First-principles data

formula	symmetry	case	experimental value	method	remark	result
PbSe2Ta	P-6m2, hexagonal	under uniaxial strain of -2% in the [11-20] direction	unstrained PbSe2Ta (P-6m2): volume 23.96 Å³/atom (diffraction)	DFT-LDA	-	volume per atom 22.9 Å^3/atom
wurtzite AsIn	-	under biaxial strain of -4.5% in the (0001) plane, other dimensions fixed	AsIn (P63mc): highest zone-centre phonon 217.2 cm⁻¹ (nanostructure, 78 K, Raman scattering)	revPBE	without LO-TO splitting	highest-frequency Γ mode without LO–TO splitting 223 cm⁻¹